## platinum in #225
PBE results
D(E) averaged from about 0.4 eV below to about 0.4 eV above EF: 1.551 states/eV per atom

## LaCu2Si2 in I4/mmm
r2SCAN results
ρλ along the c-axis: 14.00 10⁻¹⁶ Ω m²

## gamma titanium monoaluminide, at 15 GPa
MACE-MPA-0 (machine-learned potential) results
minimum optical phonon frequency ω_min at the Γ point (imaginary modes negative): 275.4 1/cm

## ordered Si0.5Sn0.5 in #166
PET-OMAD-S (machine-learned potential) results
elastic constant C44: 15.12 GPa
Voigt-Reuss-Hill Poisson ratio ν_VRH: 0.350
empirically predicted hardness HV: 2.641 GPa
longitudinal sound speed in the polycrystalline material: 4.062 km/s
aggregate shear-wave velocity VS: 1.950 km/s
θD^el: 218.9 K

## SrGaSnH in P3m1, +1.6% biaxial strain in the (0001) plane, other dimensions held
HSE06@PBE results
computed energy band gap: 0.90 eV

## zinc monoxide in #216, uniaxial strain ∥ [110]: -1.2%
PBEsol results
Voigt-Reuss-Hill Poisson ratio ν_VRH: 0.381
longitudinal sound speed in the polycrystalline material: 5.897 km/s
aggregate shear-wave velocity VS: 2.583 km/s
θD^el: 382.1 K
measured: unstrained ZnO (P63mc): Poisson's ratio 0.345 (isotropic average of measured elastic constants), longitudinal speed of sound 6.33 km/s; unstrained ZnO (ZnO structure, P63mc): transverse speed of sound 2.8 km/s (polycrystal); unstrained ZnO (wurtzite, P63mc): Debye temperature 400 K (300 K)

## ruthenium zirconium nitride RuZr3N4 in #139
MACE-MPA-0 (machine-learned potential) results
minimum optical phonon frequency ω_min at the Γ point (imaginary modes negative): -82.95 1/cm

## B2 ruthenium monosilicide
MS2 results
computed energy band gap: 0.00 eV
measured: RuSi (P213): band gap 0.31 eV (activated resistivity)

## germanium triphosphide in #166, in the SnP3 lattice
PBEsol results
e-ph resistivity at 300 K (I ∥ ab): 50.44 μΩ cm
c-axis ρe-ph at 300 K: 27.59 μΩ cm
electron-phonon coupling constant λ: 0.548
mean free path of electrons at 300 K: 6.715 nm

## BaLi intermetallic in #221
LDA results
D(E) averaged from about 0.2 eV below to about 0.2 eV above EF: 1.336 states/eV per atom
⟨vF⟩: 3.945 10⁵ m/s

## CuRhAl2 in P4/mmm
MACE-MPA-0 (machine-learned potential) results
arithmetic mean of the Voigt and Reuss shear moduli: 61.81 GPa
VRH-averaged elastic modulus E: 165.5 GPa
elastic constant C11: 288.6 GPa
elastic constant C12: 81.17 GPa
elastic constant C13: 143.7 GPa
elastic constant C33: 226.5 GPa

## ordered Sc0.5Al0.5N in #160, uniaxial strain ∥ [1-100]: -1.6%
PET-MAD-S 1.6 (machine-learned potential) results
strain-induced change in total energy: 1.969 meV per atom
longitudinal stress in uniaxial tension (+) or compression (−): -3.167 GPa

## sodium indate in #166, uniaxial strain ∥ [0001]: -0.75%
PBEsol on HSE06 bands with spin–orbit coupling results
direction-averaged μe at 300 K: 195.2 cm²/(V s)
μe along the stress axis at 300 K: 154.6 cm²/(V s)
average electron mobility perpendicular to the stress at 300 K: 215.5 cm²/(V s)

## Cu3AlGa2O6 in C2/m
LDA results
formation energy per atom: -1.85 eV/atom

## Cr3Si-type Nb3Rh
PET-OMat-S (machine-learned potential) results
volume per atom: 17.3 Å³ per atom
measured: volume 16.73 Å³/atom (diffraction)

## ordered In0.5Ga0.5P in #156, uniaxial strain ∥ [0001]: +3.6%
GFN1-xTB (tight binding) results
volume per atom: 24.6 Å³ per atom

## barium lithium fluoride in #221, +3% uniaxial deformation along [001], cell otherwise fixed
GW (G0W0 from PBE) results
computed energy band gap: 9.68 eV
measured: unstrained LiBaF3 (Pm-3m): band gap 9.8 eV

## wurtzite AlN in P63mc, +1.5% uniaxial strain along [1-100]
PBEsol results
mean transverse strain ε_trans: -0.380 %

## ZrRu3 intermetallic in #221
PBEsol results
computed energy band gap: 0.00 eV

## Ag3Ir intermetallic in #221
PBEsol results
incompressibility: 165 GPa

## RuCoSi2 in P4/mmm
PBEsol results
incompressibility: 256 GPa

## diamond (carbon), biaxial ε∥ = +1%, (001) plane
AIREBO (force field) results
volume per atom: 5.7 Å³ per atom
measured: unstrained C (Fd-3m): volume 5.67 Å³/atom (303 K, diffraction)

## T2-MgAl2C2 in P-3m1, +1% uniaxial strain along [11-20]
PET-OMat-S (machine-learned potential) results
strain-induced change in total energy: 0.690 meV per atom
longitudinal stress in uniaxial tension (+) or compression (−): 2.102 GPa

## MgZn2O3 in P3m1, +1% uniaxial strain along [0001]
PBEsol results
volume per atom: 11.9 Å³ per atom